tetragonal ordered InP0.5As0.5 [P-4m2, tetragonal] / revPBE+D3(BJ) (remark: without LO-TO splitting) / highest zone-center phonon 307 cm-1
orthorhombic bismuth antimonate [Cmmm, orthorhombic], +1.6% biaxial strain in the (001) plane, other dimensions held / DFT-PBEsol (remark: without LO-TO splitting) / highest zone-center phonon 649 cm-1 [expt.: unstrained BiSbO4 (C2/c): highest zone-centre phonon = 783 cm⁻¹ (powder, Raman)]
trigonal GaScYN3 [P3m1, trigonal] / r2SCAN+D3(BJ) (remark: without LO-TO splitting) / highest zone-center phonon 639 cm-1
monoclinic Cu7InO4 [C2/m, monoclinic], -2% biaxial strain in the (001) plane / MACE-MPA-0 (machine-learned potential) (remark: without LO-TO splitting) / highest zone-center phonon 636 cm-1
tetragonal Si2CGe [I-42d, tetragonal], +1.5% biaxial strain in the (100) plane, other dimensions held / DFT-PBEsol (remark: without LO-TO splitting) / highest zone-center phonon 674 cm-1
hexagonal diamond Si [P63/mmc], -1% biaxial strain in the (10-10) plane / DFT (LDA) (remark: without LO-TO splitting) / highest zone-center phonon 524 cm-1 [expt.: unstrained Si (4-layer polytype, P63/mmc): highest zone-centre phonon = 516 cm⁻¹ (powder, Raman at room temperature)]
cubic potassium niobate, +2% biaxial strain in the (001) plane / DFT-PBE (remark: without LO-TO splitting) / highest zone-center phonon 465 cm-1 [expt.: unstrained KNbO3 (cubic, Pm-3m): highest zone-centre phonon = 826 cm⁻¹ (710 K, LO3 mode, IR reflectance)]
CsPbClI2 [Pmmm] / DFT-PBE (remark: without LO-TO splitting) / highest zone-center phonon 91 cm-1
rhombohedral Bi2Se3 [R-3m] / PBE+D4 (remark: without LO-TO splitting) / highest zone-center phonon 181 cm-1 [expt.: highest zone-centre phonon = 178 cm⁻¹ (at 4 K, by Raman scattering, on a single crystal)]
rhombohedral PtIr [R-3m, rhombohedral], +3% biaxial strain in the (10-10) plane / DFT-r2SCAN (remark: without LO-TO splitting) / highest zone-center phonon 170 cm-1
orthorhombic Mo2HfN3 [Immm, orthorhombic] / SevenNet-0 (machine-learned potential) (remark: without LO-TO splitting) / highest zone-center phonon 542 cm-1
ScAsSe2Te, sheet / DFT-PBE (remark: doubtful: differences from other cells or methods may come from unequal k-meshes, smearings or other settings; without LO-TO splitting) / highest zone-center phonon 253 cm-1
orthorhombic Cu2SrO3 [Cmmm, orthorhombic], at 1.5 GPa / DFT (LDA) (remark: without LO-TO splitting) / highest zone-center phonon 630 cm-1
monoclinic AlGa7P3As5 [Pm, monoclinic] / PET-OMAD-S (machine-learned potential) (remark: without LO-TO splitting) / highest zone-center phonon 421 cm-1
orthorhombic barium iodide, +1.5% biaxial strain in the (001) plane / DFT-PBE (remark: without LO-TO splitting) / highest zone-center phonon 98 cm-1
rhombohedral ordered Cd0.5Zn0.5Se [R3m, rhombohedral] / PET-MAD-S 1.6 (machine-learned potential) (remark: without LO-TO splitting) / highest zone-center phonon 209 cm-1